Formula; Symmetry; Theory; Remark; Result; experimental value
scheelite-type NdAsO₄; -; r²SCAN; -; "lattice thermal conductivity along a at 300 K by the Boltzmann equation in r2SCAN 9.41 W/(m K); lattice thermal conductivity along b at 300 K by the Boltzmann equation in r2SCAN 9.41 W/(m K); lattice thermal conductivity along c at 300 K by the Boltzmann equation in r2SCAN 6.83 W/(m K); free path beyond which half of the heat is carried at 300 K by the Boltzmann equation in r2SCAN 42.0 nm; mean lattice thermal conductivity with one isotope of each element at 300 K by the Boltzmann equation in r2SCAN 8.64 W/(m K); share of the heat-carrying phonons' scattering that is by four-phonon collisions at 300 K by the Boltzmann equation in r2SCAN 2.8 %"; -
LuGaO3; P63cm; r²SCAN; -; "lattice thermal conductivity along a at 300 K by the Boltzmann equation in r2SCAN 14.31 W/(m K); lattice thermal conductivity along b at 300 K by the Boltzmann equation in r2SCAN 14.31 W/(m K); lattice thermal conductivity along c at 300 K by the Boltzmann equation in r2SCAN 17.25 W/(m K); free path beyond which half of the heat is carried at 300 K by the Boltzmann equation in r2SCAN 141.9 nm; mean lattice thermal conductivity with one isotope of each element at 300 K by the Boltzmann equation in r2SCAN 15.32 W/(m K); share of the heat-carrying phonons' scattering that is by four-phonon collisions at 300 K by the Boltzmann equation in r2SCAN 3.2 %"; -
Cu₂CdGeTeS₃; Cm; r²SCAN; -; "lattice thermal conductivity along a at 300 K by the Boltzmann equation in r2SCAN 3.93 W/(m K); lattice thermal conductivity along b at 300 K by the Boltzmann equation in r2SCAN 3.63 W/(m K); lattice thermal conductivity along c at 300 K by the Boltzmann equation in r2SCAN 3.47 W/(m K); free path beyond which half of the heat is carried at 300 K by the Boltzmann equation in r2SCAN 126.5 nm; mean lattice thermal conductivity with one isotope of each element at 300 K by the Boltzmann equation in r2SCAN 3.64 W/(m K); share of the heat-carrying phonons' scattering that is by four-phonon collisions at 300 K by the Boltzmann equation in r2SCAN 15.1 %"; -
CdInSbTe; R3m; r²SCAN+rVV10; -; "lattice thermal conductivity along a at 300 K by the Boltzmann equation in r2SCAN 5.54 W/(m K); lattice thermal conductivity along b at 300 K by the Boltzmann equation in r2SCAN 5.54 W/(m K); lattice thermal conductivity along c at 300 K by the Boltzmann equation in r2SCAN 5.27 W/(m K); free path beyond which half of the heat is carried at 300 K by the Boltzmann equation in r2SCAN 111.9 nm; mean lattice thermal conductivity with one isotope of each element at 300 K by the Boltzmann equation in r2SCAN 5.51 W/(m K); share of the heat-carrying phonons' scattering that is by four-phonon collisions at 300 K by the Boltzmann equation in r2SCAN 25.0 %"; -
Cd₂Sn₂AsP₃; C2; r²SCAN+rVV10; -; "lattice thermal conductivity along a at 300 K by the Boltzmann equation in r2SCAN 12.41 W/(m K); lattice thermal conductivity along b at 300 K by the Boltzmann equation in r2SCAN 11.12 W/(m K); lattice thermal conductivity along c at 300 K by the Boltzmann equation in r2SCAN 12.29 W/(m K); free path beyond which half of the heat is carried at 300 K by the Boltzmann equation in r2SCAN 328.6 nm; mean lattice thermal conductivity with one isotope of each element at 300 K by the Boltzmann equation in r2SCAN 12.31 W/(m K); share of the heat-carrying phonons' scattering that is by four-phonon collisions at 300 K by the Boltzmann equation in r2SCAN 17.3 %"; -
NbI₃Cl; C2/m; r²SCAN+rVV10; -; "lattice thermal conductivity along a at 300 K by the Boltzmann equation in r2SCAN 0.50 W/(m K); lattice thermal conductivity along b at 300 K by the Boltzmann equation in r2SCAN 3.25 W/(m K); lattice thermal conductivity along c at 300 K by the Boltzmann equation in r2SCAN 0.63 W/(m K); free path beyond which half of the heat is carried at 300 K by the Boltzmann equation in r2SCAN 13.0 nm; mean lattice thermal conductivity with one isotope of each element at 300 K by the Boltzmann equation in r2SCAN 1.44 W/(m K); share of the heat-carrying phonons' scattering that is by four-phonon collisions at 300 K by the Boltzmann equation in r2SCAN 13.3 %"; -
Ca4Se3S; R3m; r²SCAN+rVV10; -; "lattice thermal conductivity along a at 300 K by the Boltzmann equation in r2SCAN 4.99 W/(m K); lattice thermal conductivity along b at 300 K by the Boltzmann equation in r2SCAN 4.99 W/(m K); lattice thermal conductivity along c at 300 K by the Boltzmann equation in r2SCAN 2.95 W/(m K); free path beyond which half of the heat is carried at 300 K by the Boltzmann equation in r2SCAN 16.4 nm; mean lattice thermal conductivity with one isotope of each element at 300 K by the Boltzmann equation in r2SCAN 4.37 W/(m K); share of the heat-carrying phonons' scattering that is by four-phonon collisions at 300 K by the Boltzmann equation in r2SCAN 12.1 %"; -
InSiTe₃; P-31m; r²SCAN+rVV10; -; "lattice thermal conductivity along a at 300 K by the Boltzmann equation in r2SCAN 2.47 W/(m K); lattice thermal conductivity along b at 300 K by the Boltzmann equation in r2SCAN 2.47 W/(m K); lattice thermal conductivity along c at 300 K by the Boltzmann equation in r2SCAN 0.90 W/(m K); free path beyond which half of the heat is carried at 300 K by the Boltzmann equation in r2SCAN 44.4 nm; mean lattice thermal conductivity with one isotope of each element at 300 K by the Boltzmann equation in r2SCAN 1.97 W/(m K); share of the heat-carrying phonons' scattering that is by four-phonon collisions at 300 K by the Boltzmann equation in r2SCAN 6.2 %"; InSiTe3 (P-3): thermal conductivity 0.75 W/(m K) (polycrystal, 95% dense, 295 K, laser flash)
Bi2SeS2; R-3m; r²SCAN+rVV10; -; "lattice thermal conductivity along a at 300 K by the Boltzmann equation in r2SCAN 3.11 W/(m K); lattice thermal conductivity along b at 300 K by the Boltzmann equation in r2SCAN 3.11 W/(m K); lattice thermal conductivity along c at 300 K by the Boltzmann equation in r2SCAN 0.92 W/(m K); free path beyond which half of the heat is carried at 300 K by the Boltzmann equation in r2SCAN 31.1 nm; mean lattice thermal conductivity with one isotope of each element at 300 K by the Boltzmann equation in r2SCAN 2.39 W/(m K); share of the heat-carrying phonons' scattering that is by four-phonon collisions at 300 K by the Boltzmann equation in r2SCAN 9.0 %"; Bi2SeS2 (Pnma): thermal conductivity 0.72 W/(m K) (polycrystal, 98% dense, 295 K, less the electrons' part, laser flash)
Rb₃AlO₃; C2/m; r²SCAN; -; "lattice thermal conductivity along a at 300 K by the Boltzmann equation in r2SCAN 1.20 W/(m K); lattice thermal conductivity along b at 300 K by the Boltzmann equation in r2SCAN 0.82 W/(m K); lattice thermal conductivity along c at 300 K by the Boltzmann equation in r2SCAN 0.98 W/(m K); free path beyond which half of the heat is carried at 300 K by the Boltzmann equation in r2SCAN 4.6 nm; mean lattice thermal conductivity with one isotope of each element at 300 K by the Boltzmann equation in r2SCAN 1.04 W/(m K); share of the heat-carrying phonons' scattering that is by four-phonon collisions at 300 K by the Boltzmann equation in r2SCAN 18.0 %"; -
ScGa(BO3)2; R-3; r²SCAN; -; "lattice thermal conductivity along a at 300 K by the Boltzmann equation in r2SCAN 15.20 W/(m K); lattice thermal conductivity along b at 300 K by the Boltzmann equation in r2SCAN 15.20 W/(m K); lattice thermal conductivity along c at 300 K by the Boltzmann equation in r2SCAN 12.77 W/(m K); free path beyond which half of the heat is carried at 300 K by the Boltzmann equation in r2SCAN 41.0 nm; mean lattice thermal conductivity with one isotope of each element at 300 K by the Boltzmann equation in r2SCAN 14.60 W/(m K); share of the heat-carrying phonons' scattering that is by four-phonon collisions at 300 K by the Boltzmann equation in r2SCAN 3.0 %"; -
Ga₃SiCN₃; Pm; r²SCAN; -; "lattice thermal conductivity along a at 300 K by the Boltzmann equation in r2SCAN 121.74 W/(m K); lattice thermal conductivity along b at 300 K by the Boltzmann equation in r2SCAN 152.75 W/(m K); lattice thermal conductivity along c at 300 K by the Boltzmann equation in r2SCAN 125.27 W/(m K); free path beyond which half of the heat is carried at 300 K by the Boltzmann equation in r2SCAN 810.0 nm; mean lattice thermal conductivity with one isotope of each element at 300 K by the Boltzmann equation in r2SCAN 142.80 W/(m K); share of the heat-carrying phonons' scattering that is by four-phonon collisions at 300 K by the Boltzmann equation in r2SCAN 2.8 %"; -
inverse trirutile Cr₂WO₆; P4₂/mnm; r²SCAN; without scattering by spins; "lattice thermal conductivity along a at 300 K by the Boltzmann equation in r2SCAN 23.54 W/(m K); lattice thermal conductivity along b at 300 K by the Boltzmann equation in r2SCAN 23.54 W/(m K); lattice thermal conductivity along c at 300 K by the Boltzmann equation in r2SCAN 24.44 W/(m K); mean lattice thermal conductivity with one isotope of each element at 300 K by the Boltzmann equation in r2SCAN 24.14 W/(m K); lattice thermal conductivity in its best direction at 300 K by the Boltzmann equation in r2SCAN 24.44 W/(m K)"; -
BeP₂; C2/c; r²SCAN+rVV10; -; "lattice thermal conductivity along a at 300 K by the Boltzmann equation in r2SCAN 94.03 W/(m K); lattice thermal conductivity along b at 300 K by the Boltzmann equation in r2SCAN 92.05 W/(m K); lattice thermal conductivity along c at 300 K by the Boltzmann equation in r2SCAN 80.43 W/(m K); free path beyond which half of the heat is carried at 300 K by the Boltzmann equation in r2SCAN 388.2 nm; mean lattice thermal conductivity with one isotope of each element at 300 K by the Boltzmann equation in r2SCAN 88.14 W/(m K); share of the heat-carrying phonons' scattering that is by four-phonon collisions at 300 K by the Boltzmann equation in r2SCAN 5.0 %"; -
BaY₂Te₄; Pnma; r²SCAN; -; "lattice thermal conductivity along a at 300 K by the Boltzmann equation in r2SCAN 1.06 W/(m K); lattice thermal conductivity along b at 300 K by the Boltzmann equation in r2SCAN 2.53 W/(m K); lattice thermal conductivity along c at 300 K by the Boltzmann equation in r2SCAN 1.27 W/(m K); free path beyond which half of the heat is carried at 300 K by the Boltzmann equation in r2SCAN 21.1 nm; mean lattice thermal conductivity with one isotope of each element at 300 K by the Boltzmann equation in r2SCAN 1.64 W/(m K); share of the heat-carrying phonons' scattering that is by four-phonon collisions at 300 K by the Boltzmann equation in r2SCAN 9.7 %"; -
MgTe; F-43m; r²SCAN+rVV10; -; "lattice thermal conductivity along a at 300 K by the Boltzmann equation in r2SCAN 15.24 W/(m K); lattice thermal conductivity along b at 300 K by the Boltzmann equation in r2SCAN 15.24 W/(m K); lattice thermal conductivity along c at 300 K by the Boltzmann equation in r2SCAN 15.24 W/(m K); free path beyond which half of the heat is carried at 300 K by the Boltzmann equation in r2SCAN 122.5 nm; mean lattice thermal conductivity with one isotope of each element at 300 K by the Boltzmann equation in r2SCAN 16.00 W/(m K); share of the heat-carrying phonons' scattering that is by four-phonon collisions at 300 K by the Boltzmann equation in r2SCAN 18.5 %"; -
Al₄TiO₈; C2/m; r²SCAN; -; "lattice thermal conductivity along a at 300 K by the Boltzmann equation in r2SCAN 10.63 W/(m K); lattice thermal conductivity along b at 300 K by the Boltzmann equation in r2SCAN 30.79 W/(m K); lattice thermal conductivity along c at 300 K by the Boltzmann equation in r2SCAN 14.12 W/(m K); free path beyond which half of the heat is carried at 300 K by the Boltzmann equation in r2SCAN 34.3 nm; mean lattice thermal conductivity with one isotope of each element at 300 K by the Boltzmann equation in r2SCAN 18.93 W/(m K); share of the heat-carrying phonons' scattering that is by four-phonon collisions at 300 K by the Boltzmann equation in r2SCAN 5.3 %"; -
MgZn₂Se₃; Cc; r²SCAN+rVV10; -; "lattice thermal conductivity along a at 300 K by the Boltzmann equation in r2SCAN 12.05 W/(m K); lattice thermal conductivity along b at 300 K by the Boltzmann equation in r2SCAN 10.80 W/(m K); lattice thermal conductivity along c at 300 K by the Boltzmann equation in r2SCAN 11.89 W/(m K); free path beyond which half of the heat is carried at 300 K by the Boltzmann equation in r2SCAN 167.1 nm; mean lattice thermal conductivity with one isotope of each element at 300 K by the Boltzmann equation in r2SCAN 11.90 W/(m K); share of the heat-carrying phonons' scattering that is by four-phonon collisions at 300 K by the Boltzmann equation in r2SCAN 14.4 %"; MgZn2Se3 (alloy, P63mc): thermal conductivity 2.287 W/(m K) (295 K, photopyroelectric calorimetry)
Al₄Sb₃As; P-43m; r²SCAN+rVV10; -; "lattice thermal conductivity along a at 300 K by the Boltzmann equation in r2SCAN 43.72 W/(m K); lattice thermal conductivity along b at 300 K by the Boltzmann equation in r2SCAN 43.72 W/(m K); lattice thermal conductivity along c at 300 K by the Boltzmann equation in r2SCAN 43.72 W/(m K); free path beyond which half of the heat is carried at 300 K by the Boltzmann equation in r2SCAN 412.4 nm; mean lattice thermal conductivity with one isotope of each element at 300 K by the Boltzmann equation in r2SCAN 44.88 W/(m K); share of the heat-carrying phonons' scattering that is by four-phonon collisions at 300 K by the Boltzmann equation in r2SCAN 18.0 %"; -
OsP4; P21/c; r²SCAN; -; "lattice thermal conductivity along a at 300 K by the Boltzmann equation in r2SCAN 26.21 W/(m K); lattice thermal conductivity along b at 300 K by the Boltzmann equation in r2SCAN 20.99 W/(m K); lattice thermal conductivity along c at 300 K by the Boltzmann equation in r2SCAN 26.50 W/(m K); free path beyond which half of the heat is carried at 300 K by the Boltzmann equation in r2SCAN 200.0 nm; mean lattice thermal conductivity with one isotope of each element at 300 K by the Boltzmann equation in r2SCAN 25.00 W/(m K); share of the heat-carrying phonons' scattering that is by four-phonon collisions at 300 K by the Boltzmann equation in r2SCAN 1.2 %"; -
BiSbTe₃; R3m; r²SCAN+rVV10; -; "lattice thermal conductivity along a at 300 K by the Boltzmann equation in r2SCAN 1.85 W/(m K); lattice thermal conductivity along b at 300 K by the Boltzmann equation in r2SCAN 1.85 W/(m K); lattice thermal conductivity along c at 300 K by the Boltzmann equation in r2SCAN 0.63 W/(m K); free path beyond which half of the heat is carried at 300 K by the Boltzmann equation in r2SCAN 20.8 nm; mean lattice thermal conductivity with one isotope of each element at 300 K by the Boltzmann equation in r2SCAN 1.45 W/(m K); share of the heat-carrying phonons' scattering that is by four-phonon collisions at 300 K by the Boltzmann equation in r2SCAN 8.2 %"; BiSbTe3 (R-3m): thermal conductivity 0.6 W/(m K) (single crystal, in the basal plane, 298 K, lattice part, p-type), thermal conductivity 1 W/(m K) (lattice part, p-type)
CaZn₂O₃; Cmc2₁; r²SCAN; -; "lattice thermal conductivity along a at 300 K by the Boltzmann equation in r2SCAN 7.25 W/(m K); lattice thermal conductivity along b at 300 K by the Boltzmann equation in r2SCAN 8.62 W/(m K); lattice thermal conductivity along c at 300 K by the Boltzmann equation in r2SCAN 10.70 W/(m K); free path beyond which half of the heat is carried at 300 K by the Boltzmann equation in r2SCAN 16.4 nm; mean lattice thermal conductivity with one isotope of each element at 300 K by the Boltzmann equation in r2SCAN 9.07 W/(m K); share of the heat-carrying phonons' scattering that is by four-phonon collisions at 300 K by the Boltzmann equation in r2SCAN 11.9 %"; -
Ga₂SiSe; I-42d; r²SCAN; -; "lattice thermal conductivity along a at 300 K by the Boltzmann equation in r2SCAN 11.83 W/(m K); lattice thermal conductivity along b at 300 K by the Boltzmann equation in r2SCAN 11.83 W/(m K); lattice thermal conductivity along c at 300 K by the Boltzmann equation in r2SCAN 10.74 W/(m K); free path beyond which half of the heat is carried at 300 K by the Boltzmann equation in r2SCAN 114.7 nm; mean lattice thermal conductivity with one isotope of each element at 300 K by the Boltzmann equation in r2SCAN 11.75 W/(m K); share of the heat-carrying phonons' scattering that is by four-phonon collisions at 300 K by the Boltzmann equation in r2SCAN 9.2 %"; -
Cu₂SiTe₃; Cc; r²SCAN; -; "lattice thermal conductivity along a at 300 K by the Boltzmann equation in r2SCAN 6.45 W/(m K); lattice thermal conductivity along b at 300 K by the Boltzmann equation in r2SCAN 6.12 W/(m K); lattice thermal conductivity along c at 300 K by the Boltzmann equation in r2SCAN 6.30 W/(m K); free path beyond which half of the heat is carried at 300 K by the Boltzmann equation in r2SCAN 123.4 nm; mean lattice thermal conductivity with one isotope of each element at 300 K by the Boltzmann equation in r2SCAN 6.35 W/(m K); share of the heat-carrying phonons' scattering that is by four-phonon collisions at 300 K by the Boltzmann equation in r2SCAN 11.9 %"; -
Sc6WO12; R-3; r²SCAN; -; "lattice thermal conductivity along a at 300 K by the Boltzmann equation in r2SCAN 5.41 W/(m K); lattice thermal conductivity along b at 300 K by the Boltzmann equation in r2SCAN 5.41 W/(m K); lattice thermal conductivity along c at 300 K by the Boltzmann equation in r2SCAN 7.08 W/(m K); free path beyond which half of the heat is carried at 300 K by the Boltzmann equation in r2SCAN 53.1 nm; mean lattice thermal conductivity with one isotope of each element at 300 K by the Boltzmann equation in r2SCAN 5.97 W/(m K); share of the heat-carrying phonons' scattering that is by four-phonon collisions at 300 K by the Boltzmann equation in r2SCAN 8.0 %"; -
LiCaN; Pnma; r²SCAN; -; "lattice thermal conductivity along a at 300 K by the Boltzmann equation in r2SCAN 8.23 W/(m K); lattice thermal conductivity along b at 300 K by the Boltzmann equation in r2SCAN 11.87 W/(m K); lattice thermal conductivity along c at 300 K by the Boltzmann equation in r2SCAN 6.91 W/(m K); free path beyond which half of the heat is carried at 300 K by the Boltzmann equation in r2SCAN 24.2 nm; mean lattice thermal conductivity with one isotope of each element at 300 K by the Boltzmann equation in r2SCAN 9.16 W/(m K); share of the heat-carrying phonons' scattering that is by four-phonon collisions at 300 K by the Boltzmann equation in r2SCAN 3.0 %"; -
Ga2GeTe; I-42d; r²SCAN+rVV10; -; "lattice thermal conductivity along a at 300 K by the Boltzmann equation in r2SCAN 11.06 W/(m K); lattice thermal conductivity along b at 300 K by the Boltzmann equation in r2SCAN 11.06 W/(m K); lattice thermal conductivity along c at 300 K by the Boltzmann equation in r2SCAN 9.57 W/(m K); free path beyond which half of the heat is carried at 300 K by the Boltzmann equation in r2SCAN 91.2 nm; mean lattice thermal conductivity with one isotope of each element at 300 K by the Boltzmann equation in r2SCAN 10.89 W/(m K); share of the heat-carrying phonons' scattering that is by four-phonon collisions at 300 K by the Boltzmann equation in r2SCAN 11.0 %"; -
tetragonal Mg₂CoH₅; -; r²SCAN; -; "lattice thermal conductivity along a at 300 K by the Boltzmann equation in r2SCAN 9.40 W/(m K); lattice thermal conductivity along b at 300 K by the Boltzmann equation in r2SCAN 9.40 W/(m K); lattice thermal conductivity along c at 300 K by the Boltzmann equation in r2SCAN 7.85 W/(m K); free path beyond which half of the heat is carried at 300 K by the Boltzmann equation in r2SCAN 24.6 nm; mean lattice thermal conductivity with one isotope of each element at 300 K by the Boltzmann equation in r2SCAN 9.07 W/(m K); share of the heat-carrying phonons' scattering that is by four-phonon collisions at 300 K by the Boltzmann equation in r2SCAN 15.1 %"; -
CuAlGeSe₄; I-4; r²SCAN; -; "lattice thermal conductivity along a at 300 K by the Boltzmann equation in r2SCAN 6.70 W/(m K); lattice thermal conductivity along b at 300 K by the Boltzmann equation in r2SCAN 6.70 W/(m K); lattice thermal conductivity along c at 300 K by the Boltzmann equation in r2SCAN 7.49 W/(m K); free path beyond which half of the heat is carried at 300 K by the Boltzmann equation in r2SCAN 123.9 nm; mean lattice thermal conductivity with one isotope of each element at 300 K by the Boltzmann equation in r2SCAN 7.10 W/(m K); share of the heat-carrying phonons' scattering that is by four-phonon collisions at 300 K by the Boltzmann equation in r2SCAN 9.2 %"; -
MoTeSe; P-3m1; r²SCAN+rVV10; -; "lattice thermal conductivity along a at 300 K by the Boltzmann equation in r2SCAN 31.72 W/(m K); lattice thermal conductivity along b at 300 K by the Boltzmann equation in r2SCAN 31.72 W/(m K); lattice thermal conductivity along c at 300 K by the Boltzmann equation in r2SCAN 1.99 W/(m K); free path beyond which half of the heat is carried at 300 K by the Boltzmann equation in r2SCAN 109.5 nm; mean lattice thermal conductivity with one isotope of each element at 300 K by the Boltzmann equation in r2SCAN 23.46 W/(m K); share of the heat-carrying phonons' scattering that is by four-phonon collisions at 300 K by the Boltzmann equation in r2SCAN 2.4 %"; -
LuYO2(O2); Cm; r²SCAN; -; "lattice thermal conductivity along a at 300 K by the Boltzmann equation in r2SCAN 17.85 W/(m K); lattice thermal conductivity along b at 300 K by the Boltzmann equation in r2SCAN 16.75 W/(m K); lattice thermal conductivity along c at 300 K by the Boltzmann equation in r2SCAN 12.53 W/(m K); free path beyond which half of the heat is carried at 300 K by the Boltzmann equation in r2SCAN 55.5 nm; mean lattice thermal conductivity with one isotope of each element at 300 K by the Boltzmann equation in r2SCAN 15.72 W/(m K); share of the heat-carrying phonons' scattering that is by four-phonon collisions at 300 K by the Boltzmann equation in r2SCAN 2.7 %"; -
Sr2ZnMoO6; I4/m; r²SCAN; -; "lattice thermal conductivity along a at 300 K by the Boltzmann equation in r2SCAN 1.63 W/(m K); lattice thermal conductivity along b at 300 K by the Boltzmann equation in r2SCAN 1.63 W/(m K); lattice thermal conductivity along c at 300 K by the Boltzmann equation in r2SCAN 1.94 W/(m K); free path beyond which half of the heat is carried at 300 K by the Boltzmann equation in r2SCAN 1.3 nm; mean lattice thermal conductivity with one isotope of each element at 300 K by the Boltzmann equation in r2SCAN 1.74 W/(m K); share of the heat-carrying phonons' scattering that is by four-phonon collisions at 300 K by the Boltzmann equation in r2SCAN 20.5 %"; -